Computed values

ε-FeSi-type nickel monosilicide / GGA-PBEsol / average volume per atom 11.2 Å³/atom; vs expt.: NiSi (Pnma): volume 12.15 Å³/atom (diffraction)
HfF4 [I4/mmm], no spin / r²SCAN / average volume per atom 13.2 Å³/atom; vs expt.: HfF4 (C2/c): volume 11.89 Å³/atom (diffraction)
orthorhombic InZnAgTe$_3$ [C222$_1$] / HSEsol / average volume per atom 31.1 Å³/atom
orthorhombic Ag$_3$Ti [Pmmn], (021)-oriented surface / r²SCAN / surface energy 1.18 J/m²